Simulation summary

When Au3CuSn4 (P2/m) (-2.4% (010) biaxial strain, out-of-plane dimension fixed) is calculated with DFT (PBE), the density of states within about 0.2 eV of the Fermi level is 0.333 states/eV per atom, the energy relative to the unstrained cell is 15.63 meV/atom and the mean in-plane stress, positive in tension is -4.690 GPa. When Hf2ZrTiO8 (R3m) is calculated with r2SCAN+D3(BJ)-ATM, the mean electron mass is 2.75 electron masses. We ran DFT (PBE) on chalcopyrite silver aluminium telluride ((001)-plane biaxial strain: +2.25%) and found that its volume is 31.9 Å³ per atom. Experiment gives unstrained AgAlTe2 (I-42d) a volume of 29.31 Å³/atom (diffraction). We ran DFT (r2SCAN) on a sheet of InGaS2 (-1% biaxial strain in its plane) (remark: doubtful) and found that its hole mass (harmonic mean over directions) is 2.688 m_e. We ran PBE0 on CdTiSi2O7 (C2) and found that its calculated band gap is 5.23 eV. We ran DFT (PBEsol) on MnPtGa (P63/mmc) and found that its volume is 14.2 Å³ per atom. As measured, it has a volume of 15.08 Å³/atom (diffraction). When Mg3SeTe2 (Imm2) is calculated with DFT (PBEsol), the static permittivity is 7.8. We ran DFT (PBE) on ScTaO4 (scandium tantalate) (P21/c) and found that its mean electron mass is 1.41 electron masses. When Mo4S5Te3 (Pm) (uniaxial strain ε = +3% along [010]) is calculated with PBE+D3(BJ), the lattice constant a is 5.616 Å, the lattice constant b is 3.371 Å, the lattice constant c is 12.76 Å, the density is 6.373 g/cm³, the mean distance to the nearest neighbour is 2.475 Å and the shortest distance from Te to its first shell of neighbours is 2.682 Å. We ran DFT (PBEsol) on PdCuAuSn (Pmm2) ((100)-plane biaxial strain: -2.4%) and found that its density of states within about 0.2 eV of the Fermi level is 0.351 states/eV per atom, its energy relative to the unstrained cell is 10.20 meV/atom and its mean in-plane stress, positive in tension is -4.182 GPa. When B1 silicon carbide is calculated with non-SCC DFTB (tight binding), the energy relative to the Pmma structure is 498.9 meV/atom. When Hf2CN (C2/m) is calculated with vdW-DF-cx, the calculated band gap is 0.00 eV. We ran AM05 on CuSiSb2 (P4/mmm) (remark: doubtful) and found that its mean Fermi velocity is 10.06 10⁵ m/s. When SrAlS2F (P4/mmm) is calculated with PET-MAD-S 1.6 (machine-learned potential) (remark: without LO-TO splitting), the top optical phonon is 382 cm⁻¹. When LiFeS2 (P-3m1) (+5.4% shear strain between [0001] and [1-100]) is calculated with DFT (PBEsol), the net moment is 0.24 μB per atom. When GaAlB2N4 (Amm2) (+2% strain along [100], no Poisson relaxation) is calculated with DFT (LDA), the calculated band gap is 3.08 eV.